Simulation summary

| formula | symmetry | system | experiment | method | result |
|---|---|---|---|---|---|
| Sc3OsC4 | Immm | (001) slab | - | r²SCAN+rVV10 | specific surface energy 2.17 J m⁻² |
| Sc7PI12 | R-3 | - | - | r²SCAN+rVV10 | shear modulus G 19 GPa; E-modulus 46 GPa |
| La2In3Sn3 | P4mm | (001) surface | - | r2SCAN meta-GGA | specific surface energy 0.81 J m⁻² |
| FeCd3Zn4Sn8Sb16 | I-4 | - | - | HSE06 hybrid DFT | calculated band gap E_g 0.55 eV |
| CaZr(BO3)2 | R-3 | - | - | r2SCAN meta-GGA | shear modulus G 59 GPa; E-modulus 152 GPa |
| Ti3SnO8 | Cmmm | - | - | r²SCAN+rVV10 | K_0 233 GPa |
| Sc4Sb3Se | Cmmm | - | - | r²SCAN+rVV10 | surface energy weighted by Wulff facet area fractions 0.69 J m⁻²; flatness of the crystal's equilibrium form 1; elongation of the equilibrium morphology 1.07; equilibrium morphology sphericity 0.81; E_form (5 nm NP) -1.154 eV/atom |
| Ba2La2O5 | Cmce | - | - | r2SCAN meta-GGA | depth of the in-gap state of the self-trapped hole 1.43 eV; hole self-trapping energy 0.489 eV |
| Ti2VO5 | Cmcm | - | - | r2SCAN meta-GGA | magnetic moment per atom 0.00 μ_B/atom |
| Fe5Co2 | C2/m | elements: metals | - | r2SCAN meta-GGA | formation energy E_f of the most favorable swap defect between two different elements 0.00 eV |
| InZr3N2 | P63/mmc | (10-12) surface | - | DFT (PBEsol) | E_vac − E_F 3.30 eV |
| LaNiAu2 | Cmcm | - | - | r2SCAN meta-GGA | V/N 19.7 Å³/atom |
| spinel Lu2CdSe4 | - | - | - | DD-r²SCANH with spin-orbit coupling | calculated band gap E_g 1.75 eV |
| BiSb3Te6 | R-3m | - | BiSb3Te6 (alloy, R-3m): band gap = 0.17 eV (FTIR absorption edge) | evGW0 from r²SCAN | minimum direct band gap (evGW0) 0.58 eV |
| PrNiSi2 | Cmcm | - | - | r2SCAN meta-GGA | V/N 17.5 Å³/atom |
| PbCu2SiS4 | P3221 | (01-11) slab | - | r2SCAN meta-GGA | specific surface energy 0.36 J m⁻² |
| L12 ScAl3 | Pm-3m | - | - | DFT-LDA | magnetic moment per atom 0.00 μ_B/atom |
| Hf5Se | P-1 | NSP calculation | - | r2SCAN meta-GGA | V/N 21.2 Å³/atom |
| CuGeAsTe | Pca21 | - | - | HSE06 hybrid DFT | calculated band gap E_g 0.35 eV |
| Fe5CoGa2 | Pbam | - | - | r2SCAN meta-GGA | shear modulus G 71 GPa; E-modulus 185 GPa |
| β-NaFeO2-type MgSiN2 | - | (100) slab | - | r2SCAN meta-GGA | ionization potential 4.91 eV |
| CdGaSbTe | Pmn21 | - | - | HSE06 hybrid DFT | calculated minimum vertical gap between the valence and conduction bands 0.95 eV |
| Mn4FeGe3 | P-31m | (2-1-12) surface | - | r2SCAN meta-GGA | E_vac − E_F 4.30 eV |
| polar orthorhombic ZrO2 | - | (210) slab | ZrO2 (phase not stated): electron affinity = 2.4 eV | r2SCAN meta-GGA | semi-local DFT electron affinity (EA) 2.40 eV; VBM depth below vacuum (semi-local functional) 6.79 eV |
| elpasolite Cs2LiLuCl6 | - | - | - | HSE06 hybrid DFT | magnetic moment per atom 0.00 μ_B/atom |
| Zr2ZnN | Cmcm | (150) slab | - | RPBE | ΔE_H (RPBE) -0.63 eV; adsorption energy of OH calculated with the RPBE functional -1.554 eV; RPBE-calculated ΔE_ads(H) − ΔE_ads(OH) 0.93 eV |
| Ni2O(PO4) | I41/amd | - | - | r2SCAN meta-GGA | V/N 10.3 Å³/atom |
| Cd3BeSe4 | P-43m | - | - | DD-r²SCANH with spin-orbit coupling | smallest vertical gap relative to the band gap E_g, both from DD-r2SCANH 0.00 eV |
| Sc3Ga | P63/mmc | - | - | r2SCAN meta-GGA | V/N 21.1 Å³/atom |
| Sc2AsS | Pnma | - | - | r2SCAN meta-GGA | V/N 19.7 Å³/atom |
| MgSb2O6 | P-31m | - | MgSb2O6 (bystromite, P42/mnm): density = 5.7 g/cm³ (natural mineral) | r²SCAN+rVV10 | density ρ 5.82 g/cc; E_hull (compound itself excluded from the hull) 76 meV/atom; cohesive energy 4.67 eV/atom |
| LiNi3Ga4 | R-3m | (01-18) surface, no spin | - | r2SCAN meta-GGA | E_vac − E_F 4.04 eV |